| Formula | Space group | Functional | Remark | Result | lab value |
|---|---|---|---|---|---|
| WBr2Cl2 | No. 13 | r²SCAN | - | largest atomic magnetic moment 1.10 Bohr magnetons; μ_0M 0.16 T; magnetic energy difference ΔE = E_other − E_FM (lowest-energy other order) 2 meV per magnetic atom | - |
| LuMn2Ge2 (lutetium manganese germanide) | No. 139 | PBE | - | largest atomic magnetic moment 2.11 Bohr magnetons; μ_0M 0.00 T; Fermi-level spin polarization magnitude 0.0 %; magnetic energy difference ΔE = E_other − E_FM (lowest-energy other order) -17 meV per magnetic atom | ordered moment 2.32 μB (polycrystal, for Mn, 2 K, neutron powder diffraction) |
| Mn2Mo2O7F2 | No. 10 | r2SCAN+U | - | largest atomic magnetic moment 4.14 Bohr magnetons; μ_0M 0.00 T; magnetic energy difference ΔE = E_other − E_FM (lowest-energy other order) -6 meV per magnetic atom | - |
| Na2Ca3V2F12 (sodium calcium vanadium fluoride) | No. 8 | r2SCAN+U | - | largest atomic magnetic moment 2.20 Bohr magnetons; magnetic energy difference ΔE = E_other − E_FM (lowest-energy other order) -70 meV per magnetic atom | - |
| Cs3CoS3 (cesium cobalt sulfide) | No. 15 | r²SCAN | - | largest atomic magnetic moment 2.49 Bohr magnetons; μ_0M 0.00 T; magnetic energy difference ΔE = E_other − E_FM (lowest-energy other order) -7.6 meV per magnetic atom | - |
| MnH2 | P-3m1 | r2SCAN+rVV10 | - | largest atomic magnetic moment 2.82 Bohr magnetons; μ_0M 0.00 T; Fermi-level spin polarization magnitude 0.0 %; magnetic energy difference ΔE = E_other − E_FM (lowest-energy other order) -29.3 meV per magnetic atom | - |
| V2O3F | No. 38 | r2SCAN+U | - | largest atomic magnetic moment 1.46 Bohr magnetons; μ_0M 0.56 T; magnetic energy difference ΔE = E_other − E_FM (lowest-energy other order) 20 meV per magnetic atom | - |
| Mn3SeS2 | Imm2 | r²SCAN | - | largest atomic magnetic moment 4.14 Bohr magnetons; μ_0M 0.00 T; magnetic energy difference ΔE = E_other − E_FM (lowest-energy other order) -172 meV per magnetic atom | - |
| SrNiPt2Si2 | Cmmm | r²SCAN | - | largest atomic magnetic moment 0.14 Bohr magnetons; μ_0M 0.02 T; Fermi-level spin polarization magnitude 16 %; magnetic energy difference ΔE = E_other − E_FM (lowest-energy other order) 0.7 meV per magnetic atom | - |
| Sr2FeCrO6 (strontium iron chromium oxide) | No. 225 | r²SCAN | - | largest atomic magnetic moment 3.63 Bohr magnetons; μ_0M 0.35 T; Fermi-level spin polarization magnitude 43 % | - |
| Fe3V3Mo2O18 (iron vanadium molybdenum oxide) | No. 11 | r2SCAN+U | the magnetic order is undecided | largest atomic magnetic moment 3.99 Bohr magnetons; μ_0M 0.00 T; magnetic energy difference ΔE = E_other − E_FM (lowest-energy other order) -5 meV per magnetic atom | - |
| Gd-Lu-Pd compound GdLuPd2 | No. 225 | r²SCAN | - | largest atomic magnetic moment 7.09 Bohr magnetons; μ_0M 0.00 T; Fermi-level spin polarization magnitude 0.0 %; magnetic energy difference ΔE = E_other − E_FM (lowest-energy other order) -8 meV per magnetic atom | - |
| Li5V3O8 (lithium vanadium oxide) | No. 5 | r2SCAN+U | the magnetic order is undecided | largest atomic magnetic moment 1.36 Bohr magnetons; μ_0M 0.00 T; magnetic energy difference ΔE = E_other − E_FM (lowest-energy other order) -7 meV per magnetic atom | - |
| LiMn3O4 (lithium manganese oxide) | No. 121 | r2SCAN+U | - | largest atomic magnetic moment 4.05 Bohr magnetons; μ_0M 0.00 T | - |
| NaFeTi3O8 | Cm | r2SCAN+U | - | largest atomic magnetic moment 3.88 Bohr magnetons; μ_0M 0.00 T; magnetic energy difference ΔE = E_other − E_FM (lowest-energy other order) -94 meV per magnetic atom | - |
| Rb9Te10 (rubidium telluride) | No. 10 | r2SCAN+rVV10 | the magnetic order is undecided | largest atomic magnetic moment 0.07 Bohr magnetons; μ_0M 0.01 T; Fermi-level spin polarization magnitude 34 %; magnetic energy difference ΔE = E_other − E_FM (lowest-energy other order) 1 meV per magnetic atom | - |
| Cs2BaEuI6 | R3 | PBE | - | largest atomic magnetic moment 6.92 Bohr magnetons; μ_0M 0.14 T; magnetic energy difference ΔE = E_other − E_FM (lowest-energy other order) 0.0 meV per magnetic atom | - |
| YFe4Si2 (yttrium iron silicide) | No. 58 | PBE | - | largest atomic magnetic moment 1.79 Bohr magnetons; μ_0M 0.00 T; Fermi-level spin polarization magnitude 0.0 %; magnetic energy difference ΔE = E_other − E_FM (lowest-energy other order) -41 meV per magnetic atom | - |
| CuMnBr4 (copper manganese bromide) | No. 82 | HSE06 | - | largest atomic magnetic moment 4.44 Bohr magnetons; μ_0M 0.23 T; magnetic energy difference ΔE = E_other − E_FM (lowest-energy other order) 10 meV per magnetic atom | - |
| Eu2Ru3IrAs4 (europium ruthenium iridium arsenide) | No. 21 | r²SCAN | - | largest atomic magnetic moment 6.86 Bohr magnetons; μ_0M 0.85 T; Fermi-level spin polarization magnitude 37 %; magnetic energy difference ΔE = E_other − E_FM (lowest-energy other order) 10 meV per magnetic atom | - |
| Cs2MnCrS4 (cesium manganese chromium sulfide) | No. 5 | r2SCAN+rVV10 | - | largest atomic magnetic moment 3.90 Bohr magnetons; μ_0M 0.00 T; magnetic energy difference ΔE = E_other − E_FM (lowest-energy other order) -79 meV per magnetic atom | - |
| NiV3S6 (nickel vanadium sulfide) | No. 12 | r²SCAN | - | largest atomic magnetic moment 1.44 Bohr magnetons; μ_0M 0.21 T; Fermi-level spin polarization magnitude 100 % | - |
| Gd2NiGe2 (gadolinium nickel germanide) | No. 12 | r²SCAN | the magnetic order is undecided | largest atomic magnetic moment 7.26 Bohr magnetons; μ_0M 0.00 T; Fermi-level spin polarization magnitude 0.0 %; magnetic energy difference ΔE = E_other − E_FM (lowest-energy other order) -2 meV per magnetic atom | - |
| RbGd3O4F2 | No. 11 | r2SCAN+rVV10 | the magnetic order is undecided | largest atomic magnetic moment 6.87 Bohr magnetons; μ_0M 0.00 T; magnetic energy difference ΔE = E_other − E_FM (lowest-energy other order) -3 meV per magnetic atom | - |
| Co3ZnN (cobalt zinc nitride) | No. 221 | r²SCAN | - | largest atomic magnetic moment 1.18 Bohr magnetons; μ_0M 0.81 T; Fermi-level spin polarization magnitude 35 %; magnetic energy difference ΔE = E_other − E_FM (lowest-energy other order) 42 meV per magnetic atom | - |
| Rb3Na2Gd5O10 (rubidium sodium gadolinium oxide) | No. 2 | r²SCAN | the magnetic order is undecided | largest atomic magnetic moment 6.86 Bohr magnetons; μ_0M 0.24 T; magnetic energy difference ΔE = E_other − E_FM (lowest-energy other order) -4 meV per magnetic atom | - |
| Gd-Rh-Bi compound GdRhBi | No. 186 | r²SCAN | - | largest atomic magnetic moment 7.07 Bohr magnetons; μ_0M 0.00 T; Fermi-level spin polarization magnitude 0.0 %; magnetic energy difference ΔE = E_other − E_FM (lowest-energy other order) -8 meV per magnetic atom | - |
| Yb2VO4 (ytterbium vanadium oxide) | No. 142 | r2SCAN+U | the magnetic order is undecided | largest atomic magnetic moment 1.40 Bohr magnetons; μ_0M 0.00 T; Fermi-level spin polarization magnitude 0.0 % | - |
| CsV2F7 | P2/c | r2SCAN+U | the magnetic order is undecided | largest atomic magnetic moment 1.51 Bohr magnetons; μ_0M 0.30 T; magnetic energy difference ΔE = E_other − E_FM (lowest-energy other order) 0.0 meV per magnetic atom | - |
| LaCu3Ru4O12 (lanthanum copper ruthenium oxide) | No. 204 | r²SCAN | - | largest atomic magnetic moment 0.83 Bohr magnetons; μ_0M 0.22 T; Fermi-level spin polarization magnitude 100 % | - |
| OsP (osmium phosphide) | No. 62 | r2SCAN+rVV10 | - | largest atomic magnetic moment 0.21 Bohr magnetons; μ_0M 0.00 T; Fermi-level spin polarization magnitude 0.0 %; magnetic energy difference ΔE = E_other − E_FM (lowest-energy other order) -10.4 meV per magnetic atom | - |
| Mn-Ru-Cu compound Mn6Ru2Cu | No. 139 | PBE | - | largest atomic magnetic moment 2.95 Bohr magnetons; μ_0M 0.00 T; Fermi-level spin polarization magnitude 0.0 % | - |